DFT results

Mg$_3$ZnS$_3$Se [Amm2]; MACE-MPA-0+D3(BJ) (machine-learned potential); volume: 22.6 Å³/atom
Li$_2$GaAlO$_4$ [C2/m]; HSE06@PBE; calculated smallest direct gap: 6.462 eV
(100)-oriented strontium lanthanum gallate surface [I4mm], 3.8 Å thick layer; GGA-PBEsol; mean distance to the nearest neighbour: 2.103 Å; distance between the film's outermost nuclei: 2.669 Å; shortest distance between two atoms: 1.936 Å
KO3Cl, (010) film, about 8 Å thick, with S for the outermost O; r²SCAN; electron affinity: 2.62 eV
AgAlSeS [I212121]; GGA-PBEsol; electron effective mass: 0.17 m_e
SrSn$_2$Pb [P4/mmm]; SCAN (remark: doubtful); density of states within about 0.4 eV of the Fermi level: 0.470 states/eV per atom
CdMg$_3$O$_4$ [Amm2]; r²SCAN; calculated band gap: 2.21 eV
(110)-oriented TiCoCuAl surface [P4mm], 7.9 Å thick layer; GGA-PBEsol; surface energy: 1.86 J/m2
(001)-oriented gold surface, 6.2 Å thick layer; MACE-MPA-0 (machine-learned potential); surface energy: 0.87 J/m2 [experimental value: Au (Fm-3m): mean surface energy = 1.41 J/m² (near melting point)]
Al [Fm-3m]; optB88-vdW; volume: 17.1 Å³/atom [experimental value: volume = 16.60 Å³/atom (diffraction)]
Zr [Fm-3m], (001) surface, 4.5 Å film; MEAM (force field); surface energy: 2.35 J/m2 [experimental value: Zr (α (hcp), P63/mmc): mean surface energy = 1.9 J/m²]
SnPbSi$_2$CGe$_3$ [Pm]; MACE-MPA-0 (machine-learned potential); bulk modulus: 62 GPa
γ-caesium lead triiodide; GGA-PBE; lattice constant a: 10.90 Å; lattice constant b: 4.890 Å; lattice constant c: 18.20 Å; density: 4.938 g/cm³; mean distance to the nearest neighbour: 3.365 Å; mean distance from Pb to its 6 nearest neighbours: 3.288 Å [experimental value: a = 10.455, b = 4.801, c = 17.773 Å (powder X-ray diffraction, on the paper's own axes)]
Sn$_3$GeSb$_4$ [P$\bar{3}$m1]; GGA-PBE; density: 6.624 g/cm³; mean distance to the nearest neighbour: 3.045 Å; lattice constant a: 4.207 Å; lattice constant c: 14.98 Å; mean distance from Ge to its 6 nearest neighbours: 2.959 Å; mean distance from Sn to its 6 nearest neighbours: 3.104 Å
elemental iron [I4/mmm], neutral H$_{i}$, 32 atoms per supercell; GGA-PBE; spin polarisation near the Fermi level: 1.45 %; net spin moment of the cell: 0.535 μB
(100)-oriented cubic germanium(II) telluride surface [Fm$\bar{3}$m], 6.0 Å thick layer; GGA-PBEsol; mean distance to the nearest neighbour: 2.700 Å; distance between the film's outermost nuclei: 3.063 Å; shortest distance between two atoms: 2.700 Å
In$_2$Ga$_2$SSe$_3$ [P3m1], Zn$_{Ga}$ (site 2 of 2), substitution level 1/8; r²SCAN+rVV10 (remark: doubtful: the moment doesn't fit the electron count, so bands are partly filled on this k-mesh); net spin moment of the cell: 0.556 μB; largest spin moment on one atom: 0.033 μB
(11$\bar{2}$0)-oriented GaBP$_2$ surface [R3m], 5.2 Å thick layer; optB88-vdW; electron affinity: 3.90 eV
InGaAsP [Pmm2], neutral Ga vacancy (site 2 of 3), 24-atom cell; optB86b-vdW; calculated widest gap near the Fermi level: 0.294 eV; calculated gap between filled and empty levels: 0.000 eV
Ta$_2$GaC MAX phase, N$_{C}$, substitution level 1/8; LAK (remark: doubtful: it includes the strain energy of another functional's geometry); substitution energy: -0.08 eV
BiSb$_3$Se$_2$Te$_4$ [Cm], nanosheet, 2 ML; PBE+D3(BJ); cleavage energy: 0.45 J/m2
In$_2$GaNAs$_2$ [Imm2]; GGA-PBE; density of states within about 0.2 eV of the Fermi level: 0.106 states/eV per atom
PbSi$_3$C$_3$Sn [Pm]; PET-OMAD-S (machine-learned potential); elastic Debye temperature: 294.7 K
(100)-oriented Hf$_4$CN$_2$ surface [I4/mmm], 11.2 Å thick layer; r²SCAN (remark: doubtful: it includes the strain energy of another functional's geometry); surface energy: 1.72 J/m2